r2SCAN+U gives K2Cu4O3 in #139 a modulus of rigidity (G) of 12 GPa and a Young's modulus of 31 GPa.

PBEsol gives HfTi2Nb4Mo in #166 a modulus of rigidity (G) of 38 GPa and a Young's modulus of 106 GPa.

r2SCAN gives β-Sn a modulus of rigidity (G) of 25 GPa and a Young's modulus of 66 GPa. Experimentally, it has a shear modulus of 18.4 GPa (cast) and a Young's modulus of 53 GPa (tetragonal (white tin)).

PBEsol gives Hf4O in #164 a modulus of rigidity (G) of 62 GPa and a Young's modulus of 162 GPa.

r2SCAN gives SnBrF in P212121 a modulus of rigidity (G) of 8 GPa and a Young's modulus of 19 GPa.

r2SCAN+U gives Mn3Au4O8 in #92 a modulus of rigidity (G) of 41 GPa and a Young's modulus of 111 GPa.

r2SCAN predicts that CaZnGaSi5As2 in #164 has a modulus of rigidity (G) of 55 GPa and a Young's modulus of 135 GPa.

r2SCAN predicts that Cs2TiSnW2O8(AsO4)2 in #143 has a modulus of rigidity (G) of 17 GPa and a Young's modulus of 38 GPa.

r2SCAN+rVV10 predicts that SiTeSe in I212121 has a modulus of rigidity (G) of 15 GPa and a Young's modulus of 38 GPa.

r2SCAN predicts that α-GaF3 has a modulus of rigidity (G) of 51 GPa and a Young's modulus of 110 GPa.

r2SCAN predicts that Ti2SiN in #166 has a modulus of rigidity (G) of 45 GPa and a Young's modulus of 125 GPa.

r2SCAN predicts that Sc3ZrN4 in #65 has a modulus of rigidity (G) of 175 GPa and a Young's modulus of 417 GPa.

r2SCAN gives Nd3Au3As4 in #220 a modulus of rigidity (G) of 35 GPa and a Young's modulus of 94 GPa.

r2SCAN gives Ta3Ni2Ge in Fd-3m a modulus of rigidity (G) of 60 GPa and a Young's modulus of 164 GPa.

r2SCAN gives CaY3O2N2 in #139 a modulus of rigidity (G) of 111 GPa and a Young's modulus of 269 GPa.

r2SCAN predicts that CaAs2O6 in #193 has a modulus of rigidity (G) of 65 GPa and a Young's modulus of 167 GPa.

r2SCAN gives LaGeBO5 stillwellite in #144 a modulus of rigidity (G) of 65 GPa and a Young's modulus of 169 GPa.

r2SCAN predicts that ZrSiO4 in Cmcm has a modulus of rigidity (G) of 67 GPa and a Young's modulus of 167 GPa. Experimentally, ZrSiO4 (I41/amd) has a shear modulus of 109.3 GPa (single crystal, 295 K, Voigt-Reuss-Hill average of measured adiabatic elastic constants). Experimentally, ZrSiO4 (zircon, I41/amd) has a Young's modulus of 165 GPa (ceramic, 298 K).

r2SCAN+rVV10 gives Tm3S4 in I4/mmm a modulus of rigidity (G) of 56 GPa and a Young's modulus of 140 GPa.

r2SCAN gives CaLaSiI3 in #164 a modulus of rigidity (G) of 7 GPa and a Young's modulus of 17 GPa.

r2SCAN+rVV10 gives Na2SrCu3Sb3 in #193 a modulus of rigidity (G) of 20 GPa and a Young's modulus of 52 GPa.

r2SCAN predicts that MgGa2O4 in #62 has a modulus of rigidity (G) of 92 GPa and a Young's modulus of 238 GPa.

r2SCAN gives LaLu2ScTe6 in #36 a modulus of rigidity (G) of 22 GPa and a Young's modulus of 54 GPa.

r2SCAN gives TiRu2O6 in #18 a modulus of rigidity (G) of 102 GPa and a Young's modulus of 267 GPa.